Computed values

crystal  space group  system  method  remark  calculated energy band gap [eV]  experimental value
FeCo3Al2  P4/mmm  -0.5% uniaxial strain along [001]  PBEsol+SOC  -  0.00  -
IrAgCu<sub>2</sub>  P2/m, No. 10  -  WC  -  0.00  -
Ti<sub>2</sub>Si<sub>5</sub>C<sub>7</sub>  R3m, No. 160  (0001) plane strained biaxially by -2.25%  PBEsol  -  0.83  -
Hg<sub>3</sub>GeO<sub>4</sub>  P1, No. 1  (100) plane strained biaxially by +1.5%  rev-vdW-DF2  -  1.72  -
PdCN<sub>2</sub>  P6<sub>3</sub>/mmc, No. 194  -  PBEsol+SOC  doubtful: a missing or small moment may come from starting with too little spin, or none  0.00  -
NbVO<sub>4</sub>  Pmn2<sub>1</sub>, No. 31  -  HSE06  doubtful  1.46  -
CO2  Pbcn  -  RS-DDH  -  11.67  -
C<sub>7</sub>H<sub>5</sub>NTe<sub>5</sub>  P-1, No. 2  -  LDA  doubtful: the cells may differ in a second way, such as a distortion that only some of them made, so their differences needn't come from the stated change  0.19  -
MnFe<sub>3</sub>Ni<sub>12</sub>  P4/mmm, No. 123  -  HISS  -  0.00  -
In4Al3P3As4  R3m  at 4.5 GPa  PBEsol  -  0.96  -
BaNi<sub>4</sub>O<sub>7</sub>  P6<sub>3</sub>/m, No. 176  -  r2SCAN+rVV10  -  0.00  -
IrAg<sub>2</sub>CuAl<sub>4</sub>  P3m1, No. 156  (0001) plane strained biaxially by +0.5%  HSE06  -  0.00  -
barium thioaluminate  I422, No. 97  -  HSE06  -  4.93  BaAl2S4 (cubic, Pa-3): band gap 4.1 eV
Mo5Ag3Ni2  Cm  at 10 GPa  HSE06  -  0.00  -
copper(I) oxide  Pn-3m, No. 224  +6.75% shear, axes [110] and [001]  MS2  -  0.57  unstrained Cu2O (Pn-3m): band gap 2.0 eV (0 K)
Hf2TaMn3  R-3m  -  optB86b-vdW  -  0.00  -
CuAu-ordered copper indium sulfide  -  +1.6% (001) biaxial strain, out-of-plane dimension fixed  r2SCAN+D3(BJ)  -  0.26  unstrained CuInS2 (I-42d): band gap 1.5 eV (optical absorption and thermoreflectance)
Cu4InGaAl2S8  Amm2  -  PBE0-1/3  -  3.36  -
MgSnN2  Cm  -  vdW-DF-cx  -  0.62  MgSnN2 (alloy, Fm-3m): band gap 2.3 eV
Mo<sub>3</sub>CAs  Cmcm, No. 63  (001) plane strained biaxially by +0.5%  PBEsol  -  0.00  -
YTiTa<sub>2</sub>O<sub>8</sub>  P2, No. 3  -  HSEsol  -  2.20  -
Mn<sub>2</sub>Cu<sub>3</sub>Al  P4mm, No. 99  -  r2SCAN  -  0.00  -
C<sub>15</sub>H<sub>10</sub>Se<sub>2</sub>  P-1, No. 2  -  DD-r2SCANH  -  2.59  -
Mg<sub>2</sub>PbHg<sub>4</sub>Se<sub>7</sub>  R3m, No. 160  under 4 GPa  SG4  doubtful: the gap is so narrow that the bands may be crossed or inverted  0.03  -
Cd<sub>2</sub>Pb<sub>3</sub>S<sub>3</sub>Se<sub>2</sub>  R-3m, No. 166  -  PBEsol  -  0.63  -
Au<sub>2</sub>PdIn  I4/mmm, No. 139  -  HSE06  -  0.00  -
Ta<sub>5</sub>WCo<sub>4</sub>  P4/mmm, No. 123  constrained to the Ta<sub>5</sub>WMo<sub>4</sub> lattice  HISS  -  0.00  -
Al2B2NAs3  Amm2  on the lattice of Ga2B2NAs3  rSCAN  -  0.00  -
krypton  Fm-3m, No. 225  +3% (111) biaxial strain, out-of-plane dimension fixed  DD-RSH-CAM  -  12.63  unstrained Kr (solid, Fm-3m): band gap 11.7 eV
K<sub>2</sub>MgCoH<sub>6</sub>  P-3m1, No. 164  -  r2SCAN+rVV10  -  0.00  -
HfSnMnN  Cmcm  -  HSE06  -  0.00  -
Pb<sub>2</sub>Zn<sub>3</sub>S<sub>5</sub>  R3m, No. 160  under 6 GPa  GW (G0W0 from r2SCAN)  -  0.99  -